Nb5Se2 (niobium selenide) [I4/mmm, no. 139] / r2SCAN+D3(BJ) / mean atomic volume: 19 Å3/atom
Na2CrF4 (sodium chromium fluoride) [P2_1/c, no. 14] / MACE-MPA-0 (machine-learned potential) / mean atomic volume: 14 Å3/atom [experimental value: volume = 12.92 Å³/atom (diffraction)]